1. NbSn$_3$S$_8$ (niobium tin sulfide) (No. 156), Sb on the S site (site 3 of 8), sublattice concentration 1/24: PBEsol+DMFT (remark: doubtful: the cells may differ in a second way, such as a distortion that only some of them made, so their differences needn't come from the stated change) largest long-lived d-shell local moment in the paramagnetic state 0.333 μ_B
2. SrCaO$_2$ (strontium calcium oxide) (No. 123): r²SCAN calculated max. energy gap near E$_F$ 3.859 eV, calculated energy separation between the highest filled and lowest empty states 3.859 eV
3. ilmenite-type ZnSnO$_3$, (10$\bar{1}$1) surface plane, 17.5 Å thin film: HSE06 calculated lowest direct bandgap 3.031 eV; vs experiment: bulk ZnSnO3 (R-3): band gap 3.7 eV (powder, optical absorption)
4. CaPd$_2$Sb (calcium palladium antimonide) (No. 62), Ba on the Ca site, sublattice concentration 1/8: HSE06 density of states N(E) averaged over approximately E$_F$ ± 0.4 eV 0.223 states/eV per atom
5. BiInSb$_2$Te$_6$ (No. 1), neutral Te vacancy (site 3 of 6), 30-atom simulation cell: HSE06+D3(BJ) calculated max. energy gap near E$_F$ 0.202 eV, calculated energy separation between the highest filled and lowest empty states 0.202 eV
6. NbMoN (niobium molybdenum nitride) (No. 156), (11$\bar{2}$0) surface plane, 4.6 Å thin film: r²SCAN mean NN distance 2.044 angstrom, separation of the film's two opposite outermost atomic planes 3.183 angstrom, separation of the closest pair of atoms 1.998 angstrom
7. ScZnRhO$_4$ (scandium zinc rhodium oxide) (No. 74), neutral Zn on the Sc site, 28-atom simulation cell, with respect to the elemental phases: PET-OMat-S+D3(BJ) (machine-learned potential) E$_{form}$ 5.86 eV
8. Ga$_3$BN$_3$P (No. 156), (11$\bar{2}$0) surface plane, 4.8 Å thin film: WC E$_{vac}$ − E$_{VBM}$ 5.32 eV
9. MgZn$_3$SSe$_3$ (No. 156), neutral Li interstitial, 32-atom simulation cell, with respect to the elemental phases: PBEsol E$_{form}$ 0.53 eV
10. Co$_2$B (cobalt boride) (No. 140): SOGGA11 density of states N(E) averaged over approximately E$_F$ ± 0.4 eV 1.139 states/eV per atom, spin polarisation near the Fermi level -46.68 %, highest spin moment of any atom 0.924 μ_B; vs experiment: ordered moment 0.8 μB (tetragonal CuAl2-type, for Co)
11. Hf2NbTi2C5 (R-3m): r²SCAN lattice parameter a 3.179 angstrom, c lattice constant 38.77 angstrom
12. intermetallic Ti$_3$Sn (No. 63), (1 1 0) surface plane, 15.0 Å thin film: PBEsol surface formation energy 1.75 J/m^2